{"compound": "Sr2Pd6Ge (strontium palladium germanide)", "space_group": "C2/m", "system": "(110) surface", "method": "r²SCAN", "surface formation energy [J m-2]": 1.11}
{"compound": "AsSbSr3", "space_group": "P21/c", "system": "S on the As site (S_As)", "method": "a hydrogen-like model (on r2SCAN+rVV10's band mass)", "remark": "a hydrogen-like estimate", "HSE06 ionization energy of the deepest defect level, measured from the nearer band edge [eV]": 0.01, "S donor level below the conduction band minimum (HSE06) [eV]": 0.01}
{"compound": "I3La4Se2", "space_group": "P-3m1", "method": "r2SCAN+rVV10", "work function ϕ of the energetically favoured termination of the easiest-to-form crystal face [eV]": 3.88}
{"compound": "Rb2MgSnTe4 (rubidium magnesium tin telluride)", "space_group": "I-42m", "method": "an optimally tuned hybrid (PBE-based)", "tuned percentage of short-range HF exchange [%]": 35.5, "WF spread Ω for the orbital used to tune the hybrid [Å²]": 3.05}
{"compound": "ScInS3 (scandium indium sulfide)", "space_group": "I41/amd", "system": "(001) surface", "method": "r2SCAN+rVV10", "IP [eV]": 6.09}
{"compound": "Ti7VN8 (titanium vanadium nitride)", "space_group": "Fm-3m", "method": "r2SCAN+rVV10", "net magnetic moment μ [Bohr magnetons per atom]": 0.07}
{"compound": "SrAl3Si (strontium aluminum silicide)", "space_group": "I4mm", "method": "r²SCAN", "net magnetic moment μ [Bohr magnetons per atom]": 0.00}
{"compound": "Ta2ZnGa5 intermetallic", "space_group": "P-4m2", "system": "(110) surface", "method": "r²SCAN", "surface formation energy [J m-2]": 1.68}
{"compound": "Mn5Al intermetallic", "space_group": "Cmmm", "method": "r²SCAN", "shear modulus [GPa]": 64, "E [GPa]": 149}
{"compound": "chalcopyrite CuInSe2", "system": "spin polarization neglected", "method": "r2SCAN+rVV10", "crystal density [g cm⁻³]": 5.77, "cohesive energy E_c [eV atom⁻¹]": 3.57, "density of states at the Fermi energy [per eV per atom]": 0.002, "experiment": "CuInSe2 (I-42d): cohesive energy = 3.239 eV per atom (mass spectrometry); CuInSe2 (chalcopyrite, I-42d): density = 5.77 g/cm³"}
{"compound": "(010) MnNaNd3O12Ti3 surface", "space_group": "P1", "method": "r²SCAN", "remark": "may be polar", "surface formation energy [J m-2]": 1.39}
{"compound": "MgZn3Te4 (magnesium zinc telluride)", "space_group": "P-4m2", "method": "HSE06", "calculated smallest valence-to-conduction band separation at the same k-point [eV]": 2.45, "calculated energy gap including spin-orbit interaction [eV]": 2.15, "experiment": "MgZn3Te4 (alloy, F-43m): band gap = 2.4 eV (UV-vis-NIR transmittance)"}
{"compound": "BaLaAlO4 (barium lanthanum aluminum oxide)", "space_group": "P212121", "method": "HSE06", "calculated smallest valence-to-conduction band separation at the same k-point [eV]": 6.12}
{"compound": "Ba2La2Se5 (barium lanthanum selenide)", "space_group": "Cmce", "method": "DD-RSH-CAM with spin-orbit coupling", "offset of the lowest direct gap above the band gap calculated with DD-RSH-CAM [eV]": 0.03}
{"compound": "AlS (aluminum sulfide)", "space_group": "P63/mmc", "method": "HSE06", "calculated energy gap [eV]": 2.14}
{"compound": "MgZn2O3", "space_group": "Cmc21", "method": "G0W0@r2SCAN (with r2SCAN's spin-orbit coupling added)", "calculated lowest direct G₀W₀ quasiparticle gap including SOC [eV]": 4.12, "calculated E_g,dir − E_g (G0W0+SOC) [eV]": 0.00}